Calculated properties

## wurtzite CdSe [P63mc]
PET-OMAD-S (machine-learned potential) results
remark: without LO-TO splitting
highest phonon wavenumber at q = 0 (without LO–TO splitting): 184 cm-1

## cubic barium fluoride, -3% biaxial strain in the (110) plane
MACE-MPA-0 (machine-learned potential) results
min. optical phonon freq. at Γ (imag. as negative): 159.0 cm-1

## InAl5N3As3 [P3m1]
PBE+D3(BJ) results
a: 3.266 Å
lattice constant c: 21.15 Å
ρ: 4.389 g/cm³
mean nearest-neighbour (NN) spacing: 2.091 Å
shortest Al–X distance (X in the first shell): 1.846 Å
maximum first-shell bond length around aluminum: 1.995 Å

## Sn5Se6Te4 [P3m1]
r²SCAN results
density of states within about 0.4 eV of the Fermi energy: 0.299 states/eV per atom

## InP [P-6m2]
MS2 results
cell volume per atom: 21.2 Å3/atom
observed: InP (F-43m): volume 25.41 Å³/atom (diffraction)

## KBiZr2O6 [Pmm2], at 10 GPa
MACE-MPA-0 (machine-learned potential) results
cell volume per atom: 14.1 Å3/atom

## Nb3CS2 [P-3m1], at 9 GPa
PET-OMat-S (machine-learned potential) results
cell volume per atom: 14.1 Å3/atom

## ordered Cd0.5Zn0.5Se0.5Te0.5 [P3m1], +2.4% uniaxial strain along [11-20], other dimensions held
Stillinger-Weber (force field) results
remark: without LO-TO splitting
highest phonon wavenumber at q = 0 (without LO–TO splitting): 295 cm-1

## GaBAs2 [P-4m2]
PET-OMAD-S+D3(BJ) (machine-learned potential) results
remark: without LO-TO splitting
highest phonon wavenumber at q = 0 (without LO–TO splitting): 613 cm-1

## Au2HgSiTe4 [I-42m]
MACE-MPA-0+D3(BJ) (machine-learned potential) results
B0: 49 GPa

## Cr2MnB2 [P4/mbm]
MACE-MPA-0 (machine-learned potential) results
remark: not the ground state
C44: 227.4 GPa
polycrystalline Poisson's ratio ν (Hill average): 0.214
isotropic aggregate VP: 8.713 km/s
polycrystalline transverse sound velocity: 5.255 km/s
Debye temperature from elastic constants: 837.1 K

## NbRu [P4/mmm], +1% uniaxial strain along [110]
GGA-PBEsol results
remark: without LO-TO splitting
highest phonon wavenumber at q = 0 (without LO–TO splitting): 160 cm-1

## AlSb (aluminum antimonide) [F-43m]
GGA-PBEsol results
cell volume per atom: 29.2 Å3/atom
observed: volume 28.86 Å³/atom (diffraction)

## YScAlN3 [Imm2], at 12 GPa
BLYP results
directionally averaged hole effective mass (harmonic mean): 0.405 m0

## Mn4CoGeC2 [Fmm2]
GGA-PBE results
maximum local spin moment: 1.550 μ_B

## 3R-molybdenum disulfide, at 2 GPa
vdW-DF-C09 results
min. optical phonon freq. at Γ (imag. as negative): 291.3 cm-1

## Li2ZnSnSe4 [I-4]
GLLB-SC results
calculated band gap: 2.76 eV
observed: Li2ZnSnSe4 (monoclinic, Pc): band gap 2.0 eV

## Suzuki phase Li6MgF8, +2% biaxial strain in the (110) plane
GGA-PBEsol results
cell volume per atom: 9.3 Å3/atom

## SnTiMoTe6 [Cm]
r²SCAN results
remark: doubtful: it includes the strain energy of another functional's geometry
ΔHf: -0.35 eV atom⁻¹

## Co3PtPd8Ni4 [R3m]
GGA-PBEsol results
a: 2.660 Å
lattice constant c: 101.9 Å
ρ: 11.64 g/cm³
mean nearest-neighbour (NN) spacing: 2.549 Å
shortest Pd–X distance (X in the first shell): 2.565 Å
maximum first-shell bond length around palladium: 2.800 Å

## PtAg3 [Pm-3m]
vdW-DF2 results
C44: 37.19 GPa
polycrystalline Poisson's ratio ν (Hill average): 0.373
isotropic aggregate VP: 3.261 km/s
polycrystalline transverse sound velocity: 1.467 km/s
Debye temperature from elastic constants: 183.4 K

## EuPt2Ge [Pnma]
PBE+U results
a: 7.743 Å
length of lattice vector b: 7.065 Å
lattice constant c: 5.828 Å

## MoSe2 (molybdenum diselenide), ultrathin sheet
GGA-PBEsol results
electron affinity: 3.93 eV

## Ta2O5 (tantalum pentoxide) [Cmmm], +3% uniaxial strain along [100]
r²SCAN results
directionally averaged hole effective mass (harmonic mean): 2.191 m0
energy difference ΔE with respect to the unstrained lattice: 10.30 meV atom⁻¹
axial stress under uniaxial loading (tensile positive): 8.008 GPa

## ordered Ta0.25Nb0.75N [P-6m2], +0.75% biaxial strain in the (0001) plane
GGA-PBE results
cell volume per atom: 11.1 Å3/atom

## Be15Cr6Cu8 [Fm-3m]
GGA-PBE results
maximum local spin moment: 0.000 μ_B

## ordered In0.25Ga0.75N [Cm], -0.5% biaxial strain in the (100) plane
CHGNet 0.3.0 (machine-learned potential) results
cell volume per atom: 12.6 Å3/atom

## WGeSi [Cmcm]
GGA-PBE results
calculated band gap: 0.00 eV

## LaNiBN [P4/nmm], +0.8% biaxial strain in the (110) plane
CHGNet 0.3.0 (machine-learned potential) results
cell volume per atom: 13.2 Å3/atom
observed: unstrained LaNiBN (P4/nmm): volume 13.29 Å³/atom (diffraction)

## Cd2CrO4 [Pbam]
PBE+U results
net magnetization: 0.00 μB per atom

## TiNbVN3 [C2]
GGA-PBE results
density of states within about 0.4 eV of the Fermi energy: 0.561 states/eV per atom
electron spin polarization in an energy window around EF: 10.89 %
maximum local spin moment: 0.672 μ_B

## NbSi2C3 [P3m1], -1.2% biaxial strain in the (11-20) plane
r²SCAN results
ε⊥ (normal to the (11-20) plane): 0.636 %